HSE06+D3(BJ) run on TaSn₂Pt₂Se₁₀ (space group P3̄m1, no. 164), point defect Ta_Pt×, 45-atom cell, from the pure elements (remark: doubtful: it includes the strain energy of another functional's geometry) finished: E_f = -0.17 eV
r²SCAN run on HfTiInN (space group P3̄m1, no. 164), point defect Nb_Ti, 1 in 8 finished: density of states N(E) averaged over approximately EF ± 0.4 eV = 0.424 states/eV per atom
HSE12s run on SrCu2B2O6 (space group I4/mcm), Sc substituting for Sr, 1 in 4 (remark: not the ground state; doubtful) finished: calculated maximum gap around the Fermi energy = 1.572 eV, calculated energy gap between occupied and unoccupied states = 0.969 eV, net spin magnetic moment per cell = 3 μB, maximum local spin moment = 0.792 μB
r2SCAN-L run on AsSb₂P₃ (space group Cm, no. 8) (remark: doubtful) finished: hole conductivity effective mass (directional harmonic mean) = 0.255 mₑ
r²SCAN run on CaY₂GaO (space group P4/mmm, no. 123) finished: density of states N(E) averaged over approximately EF ± 0.4 eV = 0.410 states/eV per atom, arithmetic mean of the Voigt and Reuss shear moduli = 57.85 GPa, Hill Young's modulus EH = 139.9 GPa, elastic modulus C11 = 170.7 GPa, elastic modulus C12 = 45.61 GPa, elastic modulus C13 = 36.13 GPa
MS-B86bl run on AlN (space group F4̄3m, no. 216), point defect Mo_Al, 1 in 16 finished: net spin magnetic moment per cell = 3.001 μB, maximum local spin moment = 1.968 μB
r²SCAN run on BaHfAs₂ (112̄0) (space group P6₃/mmc, no. 194), 6.0 Å film finished: surface energy σ = 0.92 J/m²
r²SCAN run on Co₄ZnAl₅ (110) (space group P4/mmm, no. 123), 8.0 Å film finished: surface energy σ = 1.97 J/m²
r²SCAN run on ordered Mg₀.₅Zn₀.₅Sn₂O₃, point defect V_Sn× (site 1 of 4) in a sheet, 36-atom cell, from the pure elements finished: E_f = 2.89 eV
HISS run on Y₅CN₄ (112̄0) (space group R3̄m, no. 166), 6.9 Å film (remark: doubtful) finished: calculated energy gap = 0.92 eV
PET-MAD-S 1.6 (machine-learned potential) run on rocksalt InN, point defect Br_N, 1 in 16 finished: energy of substitution = 2.26 eV
r2SCAN+rVV10 run on RhCo₃Sb₁₂ (space group R3̄, no. 148), point defect Co_Sb× (next to 2 Co), 32-atom cell finished: net spin magnetic moment per cell = 2 μB, maximum local spin moment = 2.086 μB
AM05 run on ordered In₀.₄Ga₀.₆P₀.₈As₀.₂ (space group Imm2, no. 44), point defect Pᵢ×, 30-atom cell, from the pure elements (remark: doubtful: it includes the strain energy of another functional's geometry) finished: E_f = 2.56 eV
PET-MAD-S 1.6 (machine-learned potential) run on K2SnSeTe (space group P-1), neutral K vacancy (6-fold site), 30-atom cell, from the pure elements finished: E_f = 2.20 eV
GGA-PBEsol run on Mg₃WPt₁₂ (space group P4/mmm, no. 123), point defect V_Pt× (site 5 of 5), 32-atom cell, from the pure elements finished: E_f = 1.85 eV
HSE06 run on Hf₅CN₄ (space group I4/mmm, no. 139) (remark: doubtful: it includes the strain energy of another functional's geometry) finished: formation enthalpy = -1.66 eV atom⁻¹
r²SCAN run on Pt2AuZn6 (space group C2/m) finished: formation enthalpy = -0.37 eV atom⁻¹
GGA-PBEsol run on Al6PAs5 (space group Cm), (010) surface, 12.0 Å film finished: average nearest-neighbor distance ⟨dNN⟩ = 2.413 Å, slab thickness between the outermost nuclei = 10.48 Å, minimum interatomic distance = 2.353 Å
r2SCAN+rVV10 run on Zr₂TiNi₉ (space group P4/mmm, no. 123), point defect V_Zr×, 48-atom cell (remark: doubtful: the average over energy may be far from the value at the Fermi level itself, and can even change the other way) finished: density of states N(E) averaged over approximately EF ± 0.4 eV = 0.608 states/eV per atom
GGA-PBEsol run on K4Re2OCl10 (space group Fmmm), W substituting for Re, 1 in 4 (remark: not the ground state) finished: cell length a = 10.01 Å, lattice constant b = 9.856 Å, lattice parameter c = 17.57 Å, average nearest-neighbor distance at the doped site = 1.809 Å, lattice volume change on a per-atom basis = 0.432 %
r²SCAN run on Sr₂In₃ (space group C2/m, no. 12), point defect Cd_In (9-fold site), 1 in 18 finished: cell length a = 11.10 Å, lattice constant b = 11.17 Å, lattice parameter c = 5.235 Å, doped-site bond distance d_avg, averaged over the 9 nearest neighbours = 3.354 Å, lattice volume change on a per-atom basis = -0.172 %
r²SCAN run on AlB₄N₄As (space group I4̄m2, no. 119), point defect Al_As×, 50-atom cell, from the pure elements finished: E_f = 0.70 eV
MACE-MPA-0 (machine-learned potential) run on stetindite (CeSiO₄) finished: formation enthalpy = -3.26 eV atom⁻¹; vs observed: formation enthalpy -1972 kJ/mol, or -3.406 eV/atom (powder, 298 K, oxide melt solution calorimetry)
r2SCAN+rVV10 run on Ta₂WVS₈ (space group P6̄m2, no. 187) finished: spin polarisation near the Fermi level = -15.62 %, maximum local spin moment = 1.009 μB